According to r²SCAN, LaAg2SnSi in No. 107 has a unscreened plasma energy of free electrons of 4.08 eV, a least unscreened plasma energy over polarisations of 3.75 eV, a lowest plasmon of 12.28 eV, an interband onset of 0.39 eV, a sunlight absorbed by an opaque piece of 46 % and a daylight through a 10 nm film of 26 %.
At the r²SCAN level, MnFeRuAs in No. 216 shows a nearest neighbours (Fe–As) of 2.56 Å, a nearest neighbours (Mn–Fe) of 2.56 Å and a nearest neighbours (Mn–Ru) of 2.56 Å.
According to r²SCAN, B2 HfPt in No. 221 has an energy of formation of -1.0 eV/atom. In experiments on HfPt (Cmcm), the formation enthalpy is -226 kJ/mol (experimental value quoted from Gachon et al.).
According to r²SCAN, RhIr2Cu in C2/m has an elastic constant (C11) of 521 GPa, an elastic constant (C12) of 141 GPa, an elastic constant (C13) of 189 GPa, an elastic constant (C22) of 558 GPa, an elastic constant (C23) of 206 GPa and an elastic constant (C33) of 505 GPa.
At the r2SCAN+U level, Co6OF11 in No. 8 shows a magnetisation of 0.056 T.
At the r2SCAN+rVV10 level, Ba2AgPuS5 in No. 36 shows an electrons per atom (filled shells, Ag 4d) of 9.7, a band centre from the Fermi level (filled shells, Ag 4d) of -3.80 eV, an electrons per atom (filled shells, Ba 5p) of 6.0, a band centre from the Fermi level (filled shells, Ba 5p) of -11.95 eV, an electrons per atom (filled shells, Pu 6d) of 2.5 and an electrons per atom (filled shells, Pu 5f) of 5.1.
According to r²SCAN, Sc4Ir2Al in No. 166 has a unscreened plasma energy of free electrons of 3.07 eV, a lowest plasmon of 13.54 eV, a sunlight absorbed by an opaque piece of 51 %, a daylight through a 10 nm film of 32 %, a width of hyperbolic range of 0.00 eV and a mean interband ε2 from 800 to 2500 nm of 27.
At the r2SCAN+U level, Ba3Fe2InO8 in No. 164 shows a mean Bader charge (Ba) of 1.60 e, a mean Bader charge (Fe) of 1.76 e, a mean Bader charge (In) of 1.96 e and a mean Bader charge (O) of -1.28 e.
According to r²SCAN, NbMnPt6 in No. 123 has a net moment of 0.6 μB/atom.
According to r²SCAN, HoZn5 in No. 194 (remark: 4f levels left out) has a theoretical band gap of 0.0 eV.
At the r2SCAN+rVV10 level, C12H24Br2FeN24O6 in No. 2 shows a distance to the next valence band of 0.24 eV.
According to r²SCAN, Ti5NbIr2 in No. 115 has an elastic constant (C11) of 292 GPa, an elastic constant (C12) of 116 GPa, an elastic constant (C13) of 142 GPa, an elastic constant (C33) of 301 GPa, an elastic constant (C44) of 40.3 GPa and an elastic constant (C66) of 36.5 GPa.